{"compound": "GaTe", "space_group": "R3m, #160", "system": "two-dimensional crystal, 3-layer slab", "method": "HSE06@PBE", "calculated minimum vertical band gap [eV]": 1.506, "observed": "GaTe (P63/mmc): smallest direct gap = 1.45 eV (film, optical transmission)"}
{"compound": "ZrGeTe4", "space_group": "Cmc21, #36", "system": "(110)-oriented surface, 11.5 Å slab", "method": "HSE06@PBE", "calculated minimum vertical band gap [eV]": 1.041}
{"compound": "moganite (SiO2)", "method": "TPSS", "calculated minimum vertical band gap [eV]": 6.413, "observed": "SiO2 (P42/mnm): optical gap = 8.75 eV (single crystal, 290 K, optical absorption threshold)"}
{"compound": "ordered Hf0.5Ti0.5O2", "system": "(001)-cut slab, around 7 Å in thickness, indices relative to the ordered structure's axes, outermost O exchanged for Se", "method": "HSE06", "calculated minimum vertical band gap [eV]": 2.272}
{"compound": "hexagonal Na3P", "space_group": "P63/mmc, #194", "system": "(0001)-oriented surface, 8.8 Å slab", "method": "HSE03", "calculated minimum vertical band gap [eV]": 0.869}
{"compound": "BaAg2SnSe4", "space_group": "I222, #23", "system": "(001)-oriented surface, 12.9 Å slab", "method": "PBEsol", "calculated minimum vertical band gap [eV]": 0.489}
{"compound": "CaC2-type BaO2", "system": "(110)-oriented surface, 16.0 Å slab", "method": "PBEsol", "calculated minimum vertical band gap [eV]": 2.096}
{"compound": "NbVO5", "space_group": "Cm", "system": "(010) surface, 9.2 Å film", "method": "PBEsol", "calculated minimum vertical band gap [eV]": 1.790}
{"compound": "MgSn3O4", "space_group": "Pmm2, #25", "system": "two-dimensional crystal, 1-layer", "method": "HSE06@PBE", "calculated minimum vertical band gap [eV]": 3.542}
{"compound": "ordered In0.5Al0.5P0.5As0.5", "space_group": "R3m, #160", "method": "HSE06@PBE", "calculated minimum vertical band gap [eV]": 1.271}
{"compound": "GeSi2", "space_group": "C2/m, #12", "system": "(001)-oriented surface, hydrogen-terminated film, 10.0 Å thick", "method": "PBE0@PBE", "calculated minimum vertical band gap [eV]": 2.783}
{"compound": "ordered GaP0.5Sb0.5", "space_group": "P3m1, #156", "system": "(11-20)-oriented surface, 6.2 Å slab", "method": "PBE", "calculated minimum vertical band gap [eV]": 0.855}
{"compound": "GaBi", "system": "(110) film, about 9 Å thick, with As for the outermost Bi", "method": "LDA", "remark": "doubtful: the gap is so narrow that the bands may be crossed or inverted", "calculated minimum vertical band gap [eV]": 0.170}
{"compound": "Pb2SnS2Se", "space_group": "P3m1, #156", "system": "(11-20)-oriented surface, 8.5 Å slab", "method": "WC", "calculated minimum vertical band gap [eV]": 1.166}
{"compound": "ordered InP0.75As0.25", "space_group": "Cm, #8", "system": "(010)-oriented surface, 4.2 Å slab", "method": "PBEsol", "calculated minimum vertical band gap [eV]": 1.874}
{"compound": "ordered Hf0.5Zr0.5O2", "space_group": "Pmmn, #59", "system": "(010)-oriented surface, 7.1 Å slab", "method": "HSE06@PBE", "calculated minimum vertical band gap [eV]": 5.472}